Calculated properties

[PBE+U] Ag4CrF7 (F-43m): maximum local spin moment = 2.920 μB
[vdW-DF-C09] LiCo₃O₆ (C2/m), +2% biaxial strain in the (001) plane: maximum local spin moment = 0.538 μB, strain energy = 9.530 meV/atom, half-trace of the in-plane stress tensor (compression negative) = 7.681 GPa
[DFT (PBE)] TaCo₂As (I4₁/amd): maximum local spin moment = 1.360 μB
[r2SCAN meta-GGA] TlInVO4 (P-3m1): maximum local spin moment = 0.000 μB
[r2SCAN meta-GGA] LaMn4Co3O12 (Im-3): maximum local spin moment = 3.480 μB
[r2SCAN meta-GGA] NaCr₄F₁₃ (I4̄): maximum local spin moment = 2.850 μB
[PBE+U] Eu₂Sr₃Sn₂As₆ (Pbam): maximum local spin moment = 6.730 μB
[r2SCAN meta-GGA] Gd2O3 (P-3m1), on the lattice of La2O3: maximum local spin moment = 6.759 μB
[vdW-DF-C09] nickel bromide (NiBr₂) (R3̄m), +1.6% biaxial strain in the (0001) plane: maximum local spin moment = 1.361 μB, strain energy = 3.825 meV/atom, half-trace of the in-plane stress tensor (compression negative) = 1.647 GPa; vs lab value: unstrained NiBr2 (CdCl2 type, R-3m): ordered moment 2 μB (for Ni)
[DFT (PBE)] Fe₆TeSe₅ (R3), at 8 GPa: maximum local spin moment = 2.465 μB
[DFT (PBEsol)] dysprosium tantalate (DyTaO₄) (P2/c), -3% uniaxial strain along [010] (remark: not the ground state): maximum local spin moment = 4.843 μB, strain energy = 6.003 meV/atom, axial stress under uniaxial loading (tensile positive) = -5.151 GPa
[DFT (PBE)] AgCo₇O₈ (R3̄m): maximum local spin moment = 2.445 μB
[r2SCAN meta-GGA] KFe₂F₆ (C2/c): maximum local spin moment = 4.170 μB
[PBE+U] Tl₂FeF₄ (P4₁22): maximum local spin moment = 3.780 μB
[DFT (PBE)] Li₆Ni₂Tl₃ (R3̄m): maximum local spin moment = 0.000 μB
[PBE+U] GdRhC₂ (P4₁): maximum local spin moment = 6.890 μB
[DFT (PBEsol)] orthorhombic neodymium orthoborate, at 3 GPa: maximum local spin moment = 2.829 μB
[r2SCAN meta-GGA] RbK₂V₃O₈ (P3̄m1): maximum local spin moment = 1.730 μB
[DFT (PBEsol)] CuCrO2 (C2/m), at 20 GPa: maximum local spin moment = 2.386 μB; vs lab value: CuCrO2 (R-3m) at ambient pressure: ordered moment 2.8 μB (single crystal, for Cr, 5 K, neutron diffraction)
[r2SCAN meta-GGA] Mn₄Au₃AgO₁₂ (Im3̄): maximum local spin moment = 3.560 μB
[DFT (PBE)] RbMnBi (P4/nmm): maximum local spin moment = 3.879 μB; vs lab value: ordered moment 4.24 μB (powder, for Mn, 4.2 K, neutron diffraction)
[PBE+U] Sr₃VIr₂O₉ (P6₃/mmc): maximum local spin moment = 0.410 μB
[r2SCAN meta-GGA] Ba₂MnAlF₉ (P2₁): maximum local spin moment = 4.590 μB
[DFT (PBE)] manganese dioxide (MnO₂) (P4₂nm), +1% uniaxial strain along [110]: maximum local spin moment = 2.215 μB, strain energy = 1.152 meV/atom, axial stress under uniaxial loading (tensile positive) = 3.860 GPa; vs lab value: unstrained MnO2 (P42/mnm): ordered moment 2.34 μB (for Mn)
[r2SCAN meta-GGA] EuBaHfTiO₆ (F4̄3m), -3% biaxial strain in the (001) plane, other dimensions held: maximum local spin moment = 6.508 μB
[PBE+U] Mn₃CoTi₂O₈ (I2₁2₁2₁): maximum local spin moment = 4.590 μB
[r2SCAN meta-GGA] perovskite rubidium manganese fluoride, +1.6% biaxial strain in the (001) plane: maximum local spin moment = 4.583 μB, strain energy = 2.672 meV/atom, half-trace of the in-plane stress tensor (compression negative) = 2.034 GPa
[DFT-LDA] Cr2S3 (R-3): maximum local spin moment = 2.637 μB; vs lab value: ordered moment 1.82 μB (β, for Cr, 4.2 K, Cr III site)
[DFT (PBEsol)] Li₂FeSe₃ (Cm) (remark: doubtful): maximum local spin moment = 2.419 μB
[AM05] CsCl-type MnZn: maximum local spin moment = 3.293 μB; vs lab value: Mn0.50Zn0.50 (alloy, β1, CsCl type, Pm-3m): ordered moment 3.4 μB (for Mn, canted, total Mn moment, neutron diffraction)
[PBE+U] Li₁₄Mn₂O₉ (P3̄): maximum local spin moment = 4.460 μB
[PBE+U] NaMnTi₃O₈ (Cm): maximum local spin moment = 3.840 μB